Computed values

Pb3ZrTi2O9 [P4/mmm] by DFT-r2SCAN → lattice constant a 4.035 Å, lattice constant c 11.98 Å, density 8.109 g/cm³, mean distance to the nearest neighbour 2.136 Å
TaNbMo [P3m1, trigonal] by DFT-PBE → formation energy -0.08 eV per atom
AlB₃P₄ [P4̄3m, cubic] by DFT-PBEsol → lowest optical phonon at the zone centre (negative if imaginary) 208.7 cm⁻¹
CdSnO₂ [Cmc2₁, orthorhombic] by HSE06@PBE → theoretical band gap 0.86 eV
cubic perovskite bismuth ferrite by DFT-PBEsol → density of states within about 0.2 eV of the Fermi level 0.521 states/eV per atom, spin polarisation near the Fermi level -61.90 %, largest spin moment on one atom 2.460 μB [observed: BiFeO3 (R3c): ordered moment = 3.9 μB (for Fe, give or take 0.2, including the spin that spreads onto neighbouring oxygen, at 5 K, by inelastic neutron scattering, on a single crystal)]
half-Heusler yttrium platinum bismuthide, -0.8% axial strain in the [001] direction by PW91 → volume 25.5 Å³ per atom
BaCd2P2 [P-3m1], on the lattice of BaCd2As2 by DFT-HSE06 → theoretical smallest direct gap 1.080 eV [observed: unstrained BaCd2P2 (P-3m1): band gap = 1.46 eV (powder, photoluminescence)]
Si₂CO₆ [C222, orthorhombic], at 7.5 GPa by DFT-PBEsol → longest distance from Si to its first shell of neighbours 1.600 Å, change in volume -4.367 %
Ag3CuAu2Sn2 [Pm] by DFT (LDA) (remark: doubtful: it includes the strain energy of another functional's geometry) → formation energy -0.05 eV per atom
Ba₂PbSn₃O₉ [P4/mmm, tetragonal] by SevenNet-0 (machine-learned potential) → elastic constant C44 74.91 GPa, Poisson's ratio (Hill average) 0.263, longitudinal speed of sound in a polycrystal 5.713 km/s, transverse speed of sound in a polycrystal 3.241 km/s, elastic Debye temperature 440.2 K
Cu₂SbBr [P3m1, trigonal] by PBEsol+D3 (remark: doubtful: it includes the strain energy of another functional's geometry) → formation energy 0.04 eV per atom
Zn₂SnGeO₆ [R3, rhombohedral], +2% (0001) biaxial strain, out-of-plane dimension fixed by HSE06@PBE → theoretical smallest direct gap 3.150 eV
SbTe [Fm3̄m, cubic] by DFT-PBE (remark: doubtful: it includes the strain energy of another functional's geometry) → energy relative to the P-3m1 structure 117.3 meV/atom
GeTeO₄ [Cmmm, orthorhombic] by DFT-PBE → hole mass (harmonic mean over directions) 0.564 m_e
In2Y3Al3N8 [Cm] by SevenNet-0 (machine-learned potential) → bulk modulus 122 GPa
Sc4InN5 [I4/mmm] by DFT-PBEsol (remark: doubtful: the gap is so narrow that the bands may be crossed or inverted) → theoretical band gap 0.11 eV